Calculations on Mn2NiCu2 intermetallic (C2/m) with DFT-r2SCAN yield a computed band gap of 0.00 eV.

In experiments on WTe2 (1T', 6-layer polytype), the band gap is 0.06 eV (quantum spin Hall monolayer on bilayer graphene/6H-SiC, ARPES). With DFT-HSE06, we obtain for 2H-tungsten telluride (P63/mmc) a computed band gap of 1.24 eV.

With DFT-HSE06, we obtain for Na2ZrS3 (sodium zirconium sulfide) (C2/m) a computed band gap of 2.71 eV.

Calculations on Be2(BO3)Br (P3) with DFT-HSE06 yield a computed band gap of 5.60 eV.

Calculations on TaWSeS3 (Pm) with r²SCAN+rVV10 yield a computed band gap of 0.00 eV.

With r²SCAN+rVV10, we obtain for Ni2FeCl7 (nickel iron chloride) (C2/m) a computed band gap of 1.20 eV.

In the lab, CdIn2Te4 (I-4) shows a band gap of 1.15 eV (indirect). Calculations on CdIn2Te4 (I-42m) with DFT-HSE06 yield a computed band gap of 1.35 eV.

With DFT-HSE06, we obtain for Hg2TeCl2 (P21/m) a computed band gap of 2.69 eV.

With DD-r²SCANH, we obtain for Na5VO4F2 (P21) a computed band gap of 8.34 eV.

Calculations on PbMoTeO6 (P-421m) with DFT-HSE06 yield a computed band gap of 3.38 eV.

Calculations on Sr2CoReO6 (strontium cobalt rhenium oxide) (I4/m) with DFT-PBE yield a computed band gap of 0.11 eV.

With DFT-HSE06, we obtain for NaHg2O2I (Cccm) a computed band gap of 2.50 eV.

Experiment gives Sn2S3 (Pnma) a band gap of 1.14 eV (powder, optical measurement). Calculations on ottemannite Sn2S3 (Pnma) (start: r²SCAN) with GW (G₀W₀@r²SCAN) yield a computed band gap of 1.46 eV.

With DD-r²SCANH with spin-orbit coupling, we obtain for Bi3O4Br (P4/mmm) a computed band gap of 2.21 eV.

Calculations on (C6O2Cl4)(Cl2) (P-1) with r²SCAN+D4 yield a computed band gap of 1.34 eV.

As measured, AlPO4 (phase not stated) has an optical gap of 8.1 eV. Calculations on berlinite (AlPO4) (P3121) with DD-r²SCANH yield a computed band gap of 10.56 eV.